Relaxed structures from a DFT study of Cu on Dy's site in Dy2O3 (Ia-3)

They can include metastable forms and reference structures, such as a clean host or a free molecule. Learned potentials proposed many of the starting structures, and made any amorphous part.

A periodic cell (CuDy31O48, charge -1, atomic moments summing to 1 μB), relaxed in r2SCAN with forces of up to 0.15 eV/Å left:
80
Lattice="0 0 -10.5989 0 10.5989 0 10.5989 0 0" pbc="T T T"
Dy 2.593 2.951 -10.561
Dy 5.288 5.292 -10.587
Dy 10.584 5.303 -10.587
Dy 5.279 10.596 -10.582
Cu 0.041 0.051 -10.347
O 9.21 9.323 -9.621
O 3.796 1.375 -9.53
O 6.774 3.929 -9.538
O 1.488 6.671 -9.536
O 9.505 1.553 -9.195
O 1.027 3.82 -9.199
O 6.342 6.814 -9.227
O 4.241 9.111 -9.202
O 6.653 1.038 -9.086
O 3.901 4.245 -9.091
O 9.212 6.391 -9.095
O 1.37 9.582 -9.132
Dy 5.288 2.647 -8.279
Dy 0.012 7.999 -8.321
Dy 2.958 0.005 -7.955
Dy 8.318 0.022 -7.981
Dy 2.286 5.301 -7.931
Dy 7.594 5.307 -7.949
Dy 10.576 2.641 -7.603
Dy 5.282 7.957 -7.602
O 1.349 1.04 -6.763
O 9.205 4.254 -6.79
O 3.912 6.341 -6.782
O 6.66 9.56 -6.802
O 6.328 3.808 -6.657
O 1.025 6.804 -6.666
O 9.541 9.109 -6.685
O 4.228 1.502 -6.649
O 9.08 1.374 -6.328
O 1.482 3.923 -6.321
O 6.771 6.667 -6.34
O 3.776 9.223 -6.342
Dy 2.617 2.285 -5.258
Dy 7.928 2.987 -5.278
Dy 5.277 5.295 -5.282
Dy 10.575 5.29 -5.289
Dy 2.625 7.605 -5.287
Dy 7.929 8.294 -5.305
Dy 5.265 10.589 -5.284
Dy 10.57 10.596 -5.276
O 6.756 1.369 -4.253
O 9.059 6.646 -4.267
O 1.462 9.226 -4.277
O 3.774 3.92 -4.236
O 1.014 1.476 -3.866
O 9.535 3.789 -3.905
O 4.229 6.785 -3.908
O 6.307 9.077 -3.937
O 3.882 1.021 -3.772
O 6.642 4.247 -3.78
O 1.35 6.321 -3.802
O 9.192 9.541 -3.81
Dy 5.26 2.627 -2.974
Dy 10.579 7.938 -2.986
Dy 7.588 0.005 -2.632
Dy 2.962 5.289 -2.623
Dy 8.274 5.29 -2.635
Dy 2.214 10.55 -2.558
Dy 5.279 7.949 -2.292
Dy 10.542 2.592 -2.241
O 9.1 1.129 -1.572
O 1.356 4.222 -1.459
O 6.668 6.355 -1.476
O 1.159 8.917 -1.473
O 3.929 9.567 -1.481
O 6.278 1.483 -1.36
O 9.529 6.782 -1.372
O 4.215 3.782 -1.348
O 9.08 3.949 -1.006
O 3.801 6.657 -1.032
O 6.775 9.227 -1.032
O 1.341 1.262 -0.866
Dy 7.955 2.276 0.001
Dy 7.971 7.65 -0.01
Dy 2.619 8.295 -0.007

A periodic cell (CuDy31O48, charge +2), relaxed in HSE06:
80
Lattice="0 0 -10.5989 0 10.5989 0 10.5989 0 0" pbc="T T T"
Cu 0.006 0.006 -10.593
Dy 5.305 0.006 -10.593
Dy 7.984 2.262 -10.557
Dy 0.006 5.305 -10.593
Dy 5.305 5.305 -10.593
Dy 2.654 2.987 -10.532
O 9.319 9.376 -9.79
O 3.843 1.386 -9.556
O 6.837 3.924 -9.553
O 1.507 6.731 -9.56
O 9.801 1.292 -9.364
O 1.234 9.802 -9.308
O 1.043 3.843 -9.214
O 6.359 6.837 -9.243
O 4.163 9.114 -9.23
O 6.73 1.039 -9.092
O 3.923 4.25 -9.095
O 9.241 6.449 -9.101
Dy 5.337 2.665 -8.283
Dy 0.042 7.984 -8.337
Dy 8.349 10.569 -7.972
Dy 2.986 0.067 -7.945
Dy 2.316 5.337 -7.934
Dy 7.627 5.332 -7.948
Dy 0.066 2.654 -7.612
Dy 5.279 7.96 -7.614
O 1.385 1.043 -6.756
O 9.255 4.252 -6.825
O 3.924 6.363 -6.779
O 6.687 9.565 -6.825
O 4.25 1.504 -6.676
O 6.362 3.82 -6.675
O 1.046 6.837 -6.675
O 9.572 9.104 -6.718
O 9.113 1.37 -6.436
O 6.791 6.686 -6.351
O 1.503 3.923 -6.349
O 3.774 9.256 -6.347
Dy 0.006 0.006 -5.294
Dy 5.305 0.006 -5.293
Dy 2.665 2.316 -5.262
Dy 7.96 2.985 -5.32
Dy 0.006 5.306 -5.294
Dy 5.306 5.306 -5.293
Dy 2.651 7.627 -5.267
Dy 7.946 8.294 -5.324
O 6.836 1.356 -4.24
O 3.819 3.925 -4.236
O 9.107 6.688 -4.238
O 1.497 9.242 -4.151
O 1.039 1.507 -3.868
O 9.565 3.774 -3.912
O 4.248 6.792 -3.913
O 6.36 9.107 -3.911
O 3.924 1.047 -3.762
O 6.686 4.248 -3.808
O 1.356 6.359 -3.763
O 9.225 9.568 -3.831
Dy 5.332 2.651 -2.972
Dy 10.544 7.957 -2.975
Dy 8.294 5.275 -2.653
Dy 2.262 0.042 -2.615
Dy 2.985 5.279 -2.639
Dy 7.623 10.544 -2.642
Dy 5.274 7.946 -2.305
Dy 10.569 2.627 -2.25
O 1.369 4.163 -1.486
O 6.688 6.361 -1.492
O 3.881 9.572 -1.495
O 6.448 1.498 -1.357
O 9.568 6.768 -1.374
O 9.376 0.809 -1.28
O 4.252 3.774 -1.344
O 0.809 9.32 -1.223
O 9.104 3.881 -1.027
O 3.773 6.687 -1.034
O 6.768 9.225 -1.031
O 1.291 1.235 -0.797
Dy 7.957 7.624 -0.055
Dy 2.627 8.35 -0.03

A periodic cell (CuDy31O48, charge +2), relaxed in HSE06 with forces of up to 0.16 eV/Å left:
80
Lattice="0 0 -10.5989 0 10.5989 0 10.5989 0 0" pbc="T T T"
Cu 0.006 0.006 -10.593
Dy 5.305 0.007 -10.593
Dy 8.011 2.242 -10.554
Dy 0.006 5.306 -10.592
Dy 5.305 5.305 -10.593
Dy 2.712 3.05 -10.519
O 3.833 1.395 -9.558
O 6.85 3.917 -9.558
O 1.497 6.734 -9.556
O 9.037 9.188 -9.53
O 9.767 1.184 -9.346
O 1.166 9.769 -9.3
O 1.039 3.83 -9.219
O 6.336 6.813 -9.239
O 4.155 9.117 -9.235
O 6.715 1.044 -9.082
O 3.942 4.275 -9.076
O 9.232 6.43 -9.097
Dy 5.343 2.663 -8.277
Dy 0.032 7.976 -8.298
Dy 2.971 0.061 -7.955
Dy 2.309 5.339 -7.93
Dy 7.62 5.319 -7.939
Dy 8.284 10.593 -7.88
Dy 0.057 2.633 -7.624
Dy 5.269 7.952 -7.612
O 1.382 1.046 -6.771
O 9.255 4.247 -6.826
O 3.92 6.357 -6.781
O 6.659 9.55 -6.795
O 4.251 1.494 -6.689
O 6.36 3.811 -6.668
O 1.042 6.827 -6.67
O 9.554 9.101 -6.675
O 9.121 1.389 -6.392
O 1.496 3.923 -6.36
O 3.764 9.254 -6.353
O 6.788 6.682 -6.349
Dy 0.006 0.006 -5.294
Dy 5.305 0.006 -5.293
Dy 2.671 2.332 -5.289
Dy 7.959 2.996 -5.311
Dy 0.006 5.306 -5.294
Dy 5.306 5.306 -5.293
Dy 2.651 7.615 -5.276
Dy 7.939 8.278 -5.298
O 6.846 1.357 -4.234
O 3.822 3.929 -4.238
O 9.115 6.687 -4.227
O 1.489 9.222 -4.194
O 1.056 1.51 -3.912
O 9.569 3.784 -3.916
O 4.25 6.8 -3.919
O 6.359 9.118 -3.898
O 3.952 1.062 -3.791
O 6.69 4.254 -3.805
O 1.356 6.364 -3.761
O 9.229 9.566 -3.817
Dy 5.342 2.659 -2.974
Dy 10.553 7.979 -2.963
Dy 2.327 0.018 -2.707
Dy 8.301 5.272 -2.657
Dy 2.991 5.292 -2.648
Dy 7.639 10.55 -2.631
Dy 10.579 2.635 -2.289
Dy 5.268 7.949 -2.311
O 1.378 4.182 -1.49
O 6.668 6.336 -1.51
O 3.895 9.567 -1.505
O 6.456 1.495 -1.353
O 9.572 6.78 -1.368
O 9.445 0.842 -1.287
O 4.274 3.798 -1.348
O 0.843 9.428 -1.241
O 1.574 1.423 -1.057
O 9.114 3.877 -1.032
O 3.76 6.694 -1.029
O 6.777 9.216 -1.029
Dy 7.899 7.561 -0.068
Dy 2.599 8.369 -0.032

A periodic cell (CuDy31O48, charge +1, net moment 1 μB), relaxed in HSE06:
80
Lattice="0 0 -10.5989 0 10.5989 0 10.5989 0 0" pbc="T T T"
Dy 7.98 2.265 -10.547
Dy 2.63 2.971 -10.546
O 9.302 9.386 -9.785
O 3.826 1.381 -9.565
O 6.818 3.926 -9.553
O 1.501 6.719 -9.569
O 9.652 1.442 -9.254
O 6.356 6.834 -9.253
O 1.236 9.79 -9.325
O 1.04 3.84 -9.217
O 4.17 9.114 -9.237
O 6.689 1.032 -9.091
O 3.912 4.246 -9.107
O 9.236 6.435 -9.11
Dy 0.034 8.004 -8.366
Dy 5.315 2.658 -8.287
Dy 8.351 0.001 -7.988
Dy 2.966 0.053 -7.972
Dy 7.617 5.327 -7.956
Dy 2.304 5.327 -7.943
Dy 0.029 2.65 -7.613
Dy 5.279 7.966 -7.626
O 1.373 1.042 -6.769
O 9.236 4.256 -6.817
O 3.924 6.356 -6.798
O 6.679 9.563 -6.829
O 4.238 1.498 -6.681
O 6.352 3.812 -6.679
O 1.035 6.837 -6.691
O 9.566 9.106 -6.733
O 9.101 1.366 -6.384
O 6.783 6.682 -6.36
O 3.77 9.247 -6.365
O 1.509 3.933 -6.34
Dy 5.297 -0.001 -5.302
Dy 10.597 0.001 -5.302
Dy 2.651 2.305 -5.269
Dy 7.951 2.982 -5.312
Dy 5.298 5.298 -5.302
Dy 10.597 5.299 -5.302
Dy 2.645 7.616 -5.29
Dy 7.946 8.294 -5.336
O 9.086 6.666 -4.262
O 6.824 1.35 -4.242
O 3.814 3.916 -4.243
O 1.495 9.233 -4.218
O 1.032 1.492 -3.87
O 9.562 3.76 -3.912
O 4.245 6.786 -3.926
O 6.36 9.101 -3.922
O 3.916 1.035 -3.774
O 6.672 4.243 -3.807
O 1.36 6.341 -3.787
O 9.224 9.555 -3.835
Dy 5.319 2.634 -2.978
Dy 10.567 7.947 -2.991
Dy 8.292 5.271 -2.659
Dy 2.979 5.272 -2.649
Dy 7.629 10.546 -2.635
Dy 2.244 10.597 -2.616
Dy 5.28 7.94 -2.316
Dy 10.562 2.594 -2.237
O 1.362 4.162 -1.494
O 6.684 6.353 -1.498
O 3.906 9.568 -1.512
O 6.429 1.485 -1.367
O 4.24 3.764 -1.351
O 9.555 6.759 -1.386
O 9.363 0.806 -1.279
O 0.944 9.153 -1.346
O 3.78 6.671 -1.051
O 9.096 3.88 -1.034
O 6.768 9.218 -1.041
O 1.293 1.212 -0.817
Dy 7.968 7.63 -0.055
Dy 2.617 8.333 -0.058
Cu -0.001 0 -0.002
Dy 5.298 0 -0.002
Dy -0.001 5.3 -0.003
Dy 5.3 5.299 -0.004

A periodic cell (CuDy31O48, net moment 2 μB), relaxed in HSE06 with forces of up to 0.11 eV/Å left:
80
Lattice="0 0 -10.5989 0 10.5989 0 10.5989 0 0" pbc="T T T"
Dy 8.002 2.236 -10.573
Dy 2.625 2.966 -10.57
O 9.218 9.302 -9.709
O 3.829 1.379 -9.557
O 6.826 3.92 -9.561
O 1.5 6.707 -9.575
O 9.703 1.382 -9.304
O 1.042 3.831 -9.22
O 6.354 6.82 -9.245
O 4.207 9.106 -9.235
O 1.295 9.704 -9.222
O 6.704 1.026 -9.098
O 3.925 4.253 -9.094
O 9.232 6.39 -9.111
Dy 0.024 8.007 -8.362
Dy 5.322 2.651 -8.301
Dy 2.966 0.029 -7.976
Dy 7.616 5.315 -7.959
Dy 8.36 10.571 -8.01
Dy 2.301 5.325 -7.949
Dy 0.028 2.623 -7.631
Dy 5.286 7.957 -7.622
O 1.379 1.041 -6.771
O 9.242 4.244 -6.825
O 3.923 6.354 -6.794
O 6.68 9.558 -6.827
O 4.252 1.506 -6.675
O 6.351 3.806 -6.678
O 1.037 6.827 -6.684
O 9.569 9.097 -6.708
O 9.104 1.363 -6.393
O 1.506 3.928 -6.35
O 6.79 6.676 -6.353
O 3.777 9.239 -6.357
Dy 5.298 0 -5.303
Dy 10.598 0 -5.301
Dy 2.649 2.302 -5.282
Dy 7.96 2.983 -5.317
Dy 5.297 5.299 -5.302
Dy 10.598 5.3 -5.303
Dy 2.637 7.614 -5.286
Dy 7.949 8.296 -5.323
O 9.09 6.67 -4.253
O 6.819 1.358 -4.246
O 3.805 3.922 -4.25
O 1.493 9.234 -4.211
O 1.028 1.503 -3.896
O 9.56 3.772 -3.92
O 4.246 6.793 -3.926
O 6.344 9.092 -3.929
O 3.916 1.04 -3.776
O 6.674 4.245 -3.811
O 1.354 6.353 -3.778
O 9.217 9.556 -3.832
Dy 5.311 2.642 -2.983
Dy 10.568 7.975 -2.973
Dy 8.295 5.272 -2.654
Dy 2.236 0.027 -2.595
Dy 2.981 5.284 -2.645
Dy 7.631 10.57 -2.628
Dy 5.274 7.947 -2.302
Dy 10.571 2.591 -2.242
O 1.365 4.207 -1.494
O 6.672 6.345 -1.51
O 3.892 9.573 -1.507
O 9.302 0.894 -1.382
O 6.388 1.491 -1.369
O 4.241 3.777 -1.359
O 9.554 6.768 -1.383
O 0.892 9.218 -1.299
O 9.096 3.891 -1.029
O 3.77 6.679 -1.042
O 6.768 9.219 -1.048
O 1.379 1.296 -0.896
Cu 0 -0.001 -0.003
Dy -0.001 5.299 -0.003
Dy 5.298 5.299 -0.003
Dy 7.971 7.633 -0.032
Dy 2.595 8.362 -0.031
Dy 5.299 10.598 -0.002

A periodic cell (CuDy31O48, charge -1, net moment 1 μB), relaxed in HSE06 with forces of up to 0.14 eV/Å left:
80
Lattice="0 0 -10.5989 0 10.5989 0 10.5989 0 0" pbc="T T T"
Dy 8.001 2.261 -10.565
Dy 2.63 2.97 -10.593
O 6.806 3.923 -9.557
O 1.487 6.702 -9.569
O 9.084 9.235 -9.577
O 3.818 1.381 -9.55
O 9.532 1.536 -9.173
O 1.049 3.826 -9.22
O 6.347 6.808 -9.238
O 4.221 9.116 -9.233
O 1.281 9.692 -9.245
O 6.661 1.032 -9.096
O 3.931 4.265 -9.093
O 9.231 6.356 -9.107
Dy 10.597 8.026 -8.363
Dy 5.304 2.654 -8.293
Dy 2.944 0.014 -7.991
Dy 8.33 0.003 -7.99
Dy 2.3 5.325 -7.956
Dy 7.612 5.303 -7.959
Dy -0.001 2.638 -7.617
Dy 5.29 7.965 -7.625
O 1.372 1.049 -6.785
O 9.226 4.257 -6.795
O 3.931 6.352 -6.801
O 6.67 9.556 -6.804
O 4.242 1.496 -6.679
O 6.35 3.8 -6.667
O 1.028 6.819 -6.692
O 9.564 9.104 -6.685
O 6.79 6.674 -6.355
O 3.785 9.241 -6.366
O 9.107 1.372 -6.326
O 1.515 3.945 -6.339
Dy -0.001 -0.001 -5.302
Dy 5.299 0 -5.302
Dy 2.644 2.304 -5.289
Dy 7.962 2.983 -5.29
Dy -0.001 5.299 -5.301
Dy 5.298 5.299 -5.302
Dy 2.634 7.615 -5.316
Dy 7.952 8.294 -5.314
O 9.082 6.653 -4.265
O 1.491 9.226 -4.277
O 6.812 1.358 -4.237
O 3.807 3.924 -4.25
O 1.032 1.494 -3.919
O 9.567 3.779 -3.912
O 4.246 6.798 -3.937
O 6.353 9.102 -3.925
O 3.926 1.041 -3.801
O 6.666 4.246 -3.802
O 1.371 6.343 -3.808
O 9.224 9.55 -3.819
Dy 5.305 2.633 -2.98
Dy 10.596 7.96 -2.987
Dy 2.984 5.294 -2.646
Dy 8.296 5.275 -2.648
Dy 2.266 10.597 -2.614
Dy 7.652 10.583 -2.613
Dy 5.293 7.944 -2.311
Dy 0.001 2.572 -2.241
O 1.365 4.243 -1.496
O 6.665 6.333 -1.51
O 3.935 9.565 -1.509
O 9.315 0.906 -1.359
O 6.376 1.483 -1.371
O 4.251 3.791 -1.365
O 9.548 6.772 -1.383
O 1.064 9.063 -1.43
O 6.778 9.218 -1.053
O 1.513 1.363 -1.027
O 9.109 3.896 -1.036
O 3.79 6.675 -1.048
Dy 5.298 0 -0.003
Dy 5.298 5.3 -0.002
Dy 10.597 5.299 -0.002
Dy 7.966 7.627 -0.012
Dy 2.596 8.338 -0.037
Cu 10.598 10.597 -0.003

A periodic cell (CuDy31O48, charge -2), relaxed in HSE06 with forces of up to 0.12 eV/Å left:
80
Lattice="0 0 -10.5989 0 10.5989 0 10.5989 0 0" pbc="T T T"
Dy 2.643 2.993 -10.587
Dy 7.953 7.611 -10.59
Cu 1.042 0.192 -10.363
O 3.821 1.379 -9.554
O 6.787 3.908 -9.575
O 1.493 6.665 -9.554
O 8.907 9.095 -9.382
O 1.06 3.817 -9.216
O 6.328 6.768 -9.234
O 4.262 9.097 -9.221
O 6.643 1.018 -9.106
O 9.415 1.647 -9.125
O 3.935 4.259 -9.095
O 9.226 6.276 -9.112
O 1.376 9.508 -9.033
Dy 5.314 2.633 -8.306
Dy 10.541 7.985 -8.329
Dy 2.99 0.005 -7.959
Dy 8.322 0.024 -7.996
Dy 2.3 5.31 -7.952
Dy 7.609 5.266 -7.97
Dy 10.591 2.631 -7.622
Dy 5.324 7.958 -7.618
O 1.382 1.044 -6.786
O 9.223 4.251 -6.787
O 3.94 6.346 -6.807
O 6.674 9.566 -6.791
O 4.257 1.501 -6.669
O 6.347 3.784 -6.666
O 1.032 6.801 -6.685
O 9.584 9.103 -6.638
O 6.81 6.657 -6.357
O 3.803 9.22 -6.355
O 9.123 1.376 -6.279
O 1.516 3.944 -6.33
Dy 10.596 0.001 -5.29
Dy 2.641 2.299 -5.295
Dy 7.964 2.982 -5.28
Dy 5.304 5.294 -5.305
Dy 10.593 5.304 -5.31
Dy 2.636 7.605 -5.319
Dy 7.961 8.296 -5.314
Dy 5.297 10.589 -5.303
O 6.774 1.366 -4.268
O 3.8 3.928 -4.259
O 9.083 6.657 -4.267
O 1.501 9.223 -4.296
O 6.328 9.072 -3.956
O 1.055 1.492 -3.925
O 9.567 3.813 -3.928
O 4.248 6.792 -3.943
O 3.916 1.027 -3.805
O 6.664 4.247 -3.797
O 1.369 6.336 -3.817
O 9.22 9.536 -3.803
Dy 5.287 2.627 -2.992
Dy 0.007 7.956 -2.978
Dy 2.983 5.301 -2.65
Dy 7.613 0.004 -2.644
Dy 8.297 5.293 -2.645
Dy 2.285 10.552 -2.626
Dy 10.586 2.615 -2.296
Dy 5.3 7.945 -2.318
O 9.094 1.213 -1.687
O 1.385 4.27 -1.485
O 6.653 6.321 -1.524
O 1.193 8.943 -1.468
O 3.959 9.551 -1.51
O 6.274 1.471 -1.376
O 4.245 3.796 -1.38
O 9.547 6.793 -1.379
O 1.542 1.411 -1.097
O 6.793 9.206 -1.063
O 9.102 3.961 -1.029
O 3.809 6.657 -1.049
Dy 8 2.264 -0.03
Dy 0.002 5.297 -0.005
Dy 5.308 5.28 -0.014
Dy 2.636 8.27 -0.006
Dy 5.307 10.582 -0.002

A periodic cell (CuDy31O48, charge -3, net moment 1 μB), relaxed in HSE06 with forces of up to 0.15 eV/Å left:
80
Lattice="0 0 -10.5989 0 10.5989 0 10.5989 0 0" pbc="T T T"
Dy 7.929 7.6 -10.597
Dy 2.61 8.31 -10.596
Dy 2.566 2.935 -10.505
Cu 0.664 0.666 -9.937
O 3.936 1.393 -9.619
O 6.796 3.913 -9.582
O 1.489 6.69 -9.562
O 8.883 9.082 -9.38
O 9.481 1.556 -9.205
O 0.981 3.936 -9.208
O 6.304 6.769 -9.24
O 4.272 9.13 -9.226
O 6.689 1.039 -9.111
O 3.919 4.259 -9.079
O 9.211 6.296 -9.13
O 1.395 9.482 -9.045
Dy 5.32 2.642 -8.319
Dy 10.548 8.002 -8.336
Dy 8.31 0.005 -7.99
Dy 2.933 0.096 -8.034
Dy 2.282 5.32 -7.961
Dy 7.61 5.278 -7.976
Dy 0.094 2.566 -7.666
Dy 5.29 7.974 -7.627
O 9.224 4.24 -6.818
O 3.926 6.353 -6.805
O 6.662 9.563 -6.8
O 1.391 0.982 -6.664
O 4.259 1.522 -6.682
O 6.353 3.795 -6.673
O 1.018 6.796 -6.689
O 9.568 9.101 -6.633
O 6.787 6.66 -6.362
O 3.782 9.226 -6.362
O 9.129 1.375 -6.327
O 1.521 3.92 -6.342
Dy 10.573 0.001 -5.26
Dy 2.64 2.282 -5.281
Dy 7.973 2.974 -5.31
Dy 5.287 5.287 -5.314
Dy 10.585 5.275 -5.337
Dy 2.624 7.612 -5.324
Dy 7.942 8.286 -5.32
Dy 5.263 10.586 -5.326
O 6.768 1.361 -4.296
O 9.066 6.631 -4.296
O 1.47 9.212 -4.305
O 3.795 3.928 -4.248
O 6.303 9.066 -3.97
O 1.038 1.49 -3.911
O 9.562 3.801 -3.938
O 4.238 6.787 -3.941
O 3.911 1.019 -3.804
O 6.659 4.239 -3.814
O 1.36 6.305 -3.833
O 9.194 9.508 -3.795
Dy 5.277 2.624 -2.99
Dy 0.003 7.931 -3.001
Dy 7.599 0.003 -2.672
Dy 8.284 5.281 -2.658
Dy 2.972 5.29 -2.626
Dy 2.264 10.549 -2.599
Dy 0.004 2.61 -2.29
Dy 5.28 7.944 -2.316
O 9.081 1.22 -1.717
O 1.374 4.272 -1.471
O 6.63 6.305 -1.534
O 1.22 8.884 -1.519
O 3.966 9.569 -1.5
O 6.296 1.471 -1.389
O 4.239 3.783 -1.376
O 9.507 6.806 -1.407
O 1.555 1.396 -1.119
O 6.805 9.195 -1.093
O 9.1 3.968 -1.032
O 3.801 6.663 -1.038
Dy 8.002 2.266 -0.052
Dy 0.001 5.341 -0.027
Dy 5.274 5.264 -0.014
Dy 5.339 10.574 -0.001

A periodic cell (CuDy31O48, charge -4), relaxed in HSE06:
80
Lattice="0 0 -10.5989 0 10.5989 0 10.5989 0 0" pbc="T T T"
Dy 7.941 7.619 -10.583
Dy 2.603 8.317 -10.567
Dy 2.539 2.908 -10.483
Cu 0.778 0.785 -9.819
O 3.964 1.422 -9.623
O 6.772 3.93 -9.582
O 1.485 6.65 -9.595
O 8.926 9.113 -9.391
O 0.976 3.964 -9.178
O 6.317 6.783 -9.225
O 4.315 9.135 -9.237
O 6.65 1.004 -9.114
O 9.263 1.75 -9.078
O 3.921 4.266 -9.065
O 9.191 6.291 -9.126
O 1.524 9.258 -8.845
Dy 5.325 2.636 -8.32
Dy 10.54 7.968 -8.297
Dy 2.906 0.117 -8.061
Dy 8.317 0.031 -7.996
Dy 2.279 5.326 -7.963
Dy 7.612 5.266 -7.966
Dy 0.117 2.539 -7.691
Dy 5.293 7.991 -7.616
O 9.222 4.273 -6.781
O 3.937 6.354 -6.805
O 6.679 9.569 -6.797
O 4.266 1.535 -6.678
O 6.353 3.794 -6.662
O 1.017 6.772 -6.669
O 1.421 0.977 -6.635
O 9.549 9.083 -6.625
O 6.793 6.661 -6.353
O 9.134 1.363 -6.285
O 1.534 3.921 -6.333
O 3.818 9.222 -6.326
Dy 5.283 0.001 -5.334
Dy 2.636 2.28 -5.273
Dy 7.99 2.983 -5.306
Dy 0.001 5.265 -5.315
Dy 5.29 5.291 -5.308
Dy 2.633 7.612 -5.333
Dy 7.945 8.285 -5.306
Dy 10.585 10.584 -5.274
O 6.783 1.374 -4.281
O 9.08 6.639 -4.282
O 1.472 9.191 -4.307
O 3.794 3.937 -4.245
O 6.317 9.081 -3.96
O 1.004 1.485 -3.949
O 9.568 3.803 -3.92
O 4.246 6.793 -3.938
O 3.929 1.018 -3.827
O 6.66 4.246 -3.806
O 1.374 6.318 -3.816
O 9.203 9.507 -3.784
Dy 5.266 2.633 -2.987
Dy 0.015 7.942 -2.98
Dy 7.619 0.016 -2.658
Dy 8.284 5.293 -2.654
Dy 2.982 5.294 -2.608
Dy 2.301 10.54 -2.63
Dy 0.031 2.603 -2.282
Dy 5.292 7.946 -2.314
O 9.113 1.207 -1.673
O 1.362 4.315 -1.464
O 6.639 6.317 -1.518
O 1.207 8.925 -1.485
O 3.973 9.55 -1.515
O 6.291 1.473 -1.408
O 4.272 3.818 -1.377
O 9.507 6.816 -1.395
O 1.75 1.522 -1.337
O 9.083 3.973 -1.05
O 6.816 9.204 -1.092
O 3.802 6.68 -1.031
Dy 7.969 2.301 -0.06
Dy 5.265 5.284 0.001
Dy 10.584 5.325 -0.013
Dy 5.325 10.586 -0.015

A periodic cell (CuDy31O48, charge +2), relaxed in DD-RSH-CAM:
80
Lattice="0 0 -10.5989 0 10.5989 0 10.5989 0 0" pbc="T T T"
Cu 0.006 0.006 -10.593
Dy 5.305 0.006 -10.593
Dy 7.989 2.258 -10.557
Dy 0.006 5.306 -10.593
Dy 5.305 5.305 -10.593
Dy 2.653 2.986 -10.528
O 9.332 9.39 -9.806
O 3.848 1.387 -9.553
O 6.838 3.921 -9.552
O 1.503 6.736 -9.559
O 9.817 1.279 -9.378
O 1.221 9.818 -9.32
O 1.045 3.848 -9.212
O 6.361 6.834 -9.244
O 4.156 9.119 -9.229
O 6.736 1.04 -9.096
O 3.923 4.249 -9.096
O 9.241 6.455 -9.107
Dy 5.338 2.665 -8.282
Dy 0.041 7.989 -8.341
Dy 8.353 10.569 -7.977
Dy 2.986 0.071 -7.945
Dy 2.317 5.338 -7.934
Dy 7.629 5.333 -7.949
Dy 0.071 2.654 -7.613
Dy 5.278 7.961 -7.616
O 1.387 1.046 -6.751
O 9.256 4.249 -6.822
O 3.922 6.367 -6.775
O 6.69 9.564 -6.826
O 4.249 1.503 -6.675
O 6.366 3.824 -6.677
O 1.047 6.838 -6.678
O 9.571 9.108 -6.724
O 9.118 1.37 -6.442
O 1.503 3.924 -6.35
O 6.787 6.689 -6.355
O 3.776 9.256 -6.35
Dy 0.006 0.006 -5.294
Dy 5.305 0.006 -5.293
Dy 2.664 2.317 -5.261
Dy 7.961 2.983 -5.321
Dy 0.006 5.306 -5.294
Dy 5.305 5.306 -5.293
Dy 2.65 7.629 -5.266
Dy 7.946 8.293 -5.326
O 6.834 1.355 -4.238
O 3.824 3.922 -4.232
O 9.108 6.687 -4.237
O 1.492 9.241 -4.144
O 1.039 1.504 -3.863
O 9.564 3.773 -3.908
O 4.244 6.787 -3.91
O 6.362 9.108 -3.912
O 3.92 1.048 -3.761
O 6.689 4.244 -3.812
O 1.355 6.362 -3.765
O 9.224 9.566 -3.836
Dy 5.333 2.65 -2.97
Dy 10.54 7.957 -2.975
Dy 8.293 5.273 -2.653
Dy 2.258 0.042 -2.61
Dy 2.982 5.278 -2.638
Dy 7.624 10.54 -2.642
Dy 5.272 7.946 -2.306
Dy 10.569 2.622 -2.246
O 1.37 4.157 -1.48
O 6.687 6.362 -1.491
O 3.875 9.571 -1.491
O 6.454 1.492 -1.358
O 9.565 6.763 -1.375
O 9.389 0.794 -1.267
O 4.249 3.776 -1.343
O 0.793 9.332 -1.209
O 9.107 3.876 -1.028
O 3.773 6.691 -1.035
O 6.763 9.224 -1.034
O 1.278 1.221 -0.782
Dy 7.957 7.624 -0.059
Dy 2.622 8.354 -0.03
